| compound | symmetry | system | method | remark | result | experimental value |
|---|---|---|---|---|---|---|
| YAl₇N₈(021) | #8 | - | r²SCAN | - | surface energy 1.81 J/m² | - |
| Sc₃Te₃Se | #214 | - | r²SCAN | - | density 5.28 g/cm³; energy above competing phases 43 meV/atom; cohesive energy 4.60 eV/atom; states at Fermi level 0.49 per eV per atom | - |
| Y₄PtZn(100) | #216 | - | r²SCAN | - | surface energy 1.18 J/m² | - |
| MgCd4TeS4 | I-4 | wavelength: 670, thickness: 2500, diameter: 30, bias: 5, gap: HSE06, bands: semilocal | AMSET (on r2SCAN's bands) | - | mobility of electrons in the photodiode 210.4 cm²/(V s); mobility of holes in the photodiode 16.1 cm²/(V s) | - |
| BaPdZn3 | Imma | - | r²SCAN | - | formation energy -0.39 eV per atom | - |
| Ag₂CdSnSe₃S | #7 | temperature: 300 | HSE06 | - | lattice thermal conductivity along c at 300 K by the Boltzmann equation in HSE06 0.90 W/(m K) | - |
| Cu₂HgSiTe₃Se | #8 | - | r2SCAN+rVV10 | - | lattice thermal conductivity along a at 300 K by the Boltzmann equation in r2SCAN 1.84 W/(m K); lattice thermal conductivity along b at 300 K by the Boltzmann equation in r2SCAN 1.79 W/(m K); lattice thermal conductivity along c at 300 K by the Boltzmann equation in r2SCAN 1.62 W/(m K); free path beyond which half of the heat is carried at 300 K by the Boltzmann equation in r2SCAN 52.3 nm; mean lattice thermal conductivity with one isotope of each element at 300 K by the Boltzmann equation in r2SCAN 1.72 W/(m K); share of the heat-carrying phonons' scattering that is by four-phonon collisions at 300 K by the Boltzmann equation in r2SCAN 21.7 % | - |
| NaCuZrSe₃ | #62 | - | HSE06 | - | calculated band gap 1.04 eV | optical gap 1.0 eV (at an unstated temperature, by diffuse reflectance, on a powder) |
| Ag₃Se₄Cl | #160 | - | r²SCAN | - | density 5.15 g/cm³; energy above competing phases 55 meV/atom; cohesive energy 2.67 eV/atom | - |
| ZnPt₃O₆ | #65 | - | r²SCAN | - | calculated band gap 0.55 eV | - |
| Li₄Sr₃Si₂N₆ | #12 | - | r²SCAN | - | density 3.91 g/cm³; energy above competing phases -17 meV/atom; cohesive energy 4.39 eV/atom | - |
| Ca2ScNbO6 | P21/c | - | HSE06 | - | electronic permittivity 4.19; lowest optical vibration at Γ 111 cm⁻¹; highest vibration at Γ, with the longitudinal shift 810 cm⁻¹ | - |
| PuBi₂ | #63 | - | r2SCAN+rVV10, from the optical spectrum | - | plasma energy of the free electrons 3.17 eV | - |
| Sc₄Ru₇Ge₆ | #229 | - | r²SCAN | - | bulk modulus 175 GPa | - |
| PbSi₃Te₄ | #160 | gap: own, wavelength: 248, period: 100, width: 30, height: 150 | r2SCAN+rVV10, with independent particles | - | film's refractive index n at 248 nm 1.46; film's extinction coefficient k at 248 nm 2.38 | - |
| Cu₃AsSe₂S₂ | #5 | - | Boltzmann equation in r2SCAN | without scattering by electrons | ratio of the best direction's lattice thermal conductivity to the worst's at 300 K by the Boltzmann equation in r2SCAN 1.09; lattice thermal conductivity in its worst direction at 300 K by the Boltzmann equation in r2SCAN 3.47 W/(m K); mean lattice thermal conductivity at 300 K by the Boltzmann equation in r2SCAN 3.61 W/(m K) | - |
| ErRu₂IrB₂ | #65 | - | r2SCAN, with independent particles | - | film's extinction coefficient k at 365 nm 2.67; film's refractive index n at 365 nm 2.89 | - |
| monoclinic Y₂MoO₆ | - | - | GLLB-SC | - | calculated excess of the least direct gap over the band gap in GLLB-SC 0.00 eV | - |
| Ac₂HgO₂ | #139 | - | r²SCAN | - | density 9.15 g/cm³; energy above competing phases -29 meV/atom; cohesive energy 5.26 eV/atom; states at Fermi level 0.47 per eV per atom | - |
| Ruddlesden-Popper Ba₂SnO₄(001) | - | - | r2SCAN+rVV10 | - | surface energy 0.70 J/m² | - |
| Zn2As2O7 | C2/c | - | r2SCAN+rVV10 | - | bulk modulus 79 GPa | - |
| Tl2TiO3 | Pnma | - | HSE06 | - | magnetic moment 0.00 μB per atom | - |
| Ni₄InSb | #187 | spin-orbit: if heavy | the Boltzmann equation for a metal (on r2SCAN's electron-phonon coupling, with PBEsol's spin-orbit correction) | - | phonon-limited resistivity at 300 K 22.95 μΩ cm; phonon-limited resistivity at 300 K along the best direction in r2SCAN, with any correction for spin-orbit coupling 18.97 μΩ cm; ratio of the highest to the lowest resistivity by direction in r2SCAN, with any correction for spin-orbit coupling 2.09; mean free path of electrons at 300 K in r2SCAN, with any correction for spin-orbit coupling 4.7 nm; Drude lifetime of the electrons at 300 K in r2SCAN, with any correction for spin-orbit coupling 9.9 fs; resistivity at 300 K of a square wire 8 nm wide in r2SCAN, with any correction for spin-orbit coupling 26.9 μΩ cm | - |
| Cd₄TeSeS₂ | #121 | - | r²SCAN | - | shear modulus 16 GPa; Young's modulus 42 GPa | - |
| Mn₃Pd₇(001) | #12 | - | r²SCAN | - | surface energy 1.79 J/m² | - |
| Ge3Si | P-4m2 | - | r2SCANh | without LO-TO splitting | highest zone-center phonon 410 cm⁻¹ | - |
| rhombohedral Al₄C₃ | #166 | - | r2SCAN+rVV10 | - | calculated band gap 1.66 eV | band gap 2.0 eV (approximate value) |
| β-GeSe₂ | #14 | - | r2SCAN+D4 | - | static dielectric constant 7.5 | - |
| Nb8Fe | Fmmm | (131) surface | r2SCAN+rVV10 | - | surface energy 2.75 J/m² | - |
| Au₂AlBS₄ | #82 | - | r2SCAN+rVV10 | - | formation energy -0.42 eV per atom | - |
| SrRh₆Si₄ | #187 | - | r2SCAN, for the best-conducting or the mean polarisation | above a zero of ε1 at 0.52 eV that is too damped to count | energy of the lowest plasmon for the best-conducting or the mean polarisation 18.41 eV | - |
| Pd₄As₃Se₅ | #146 | - | r2SCAN+rVV10 | - | magnetic moment 0.00 μB per atom | - |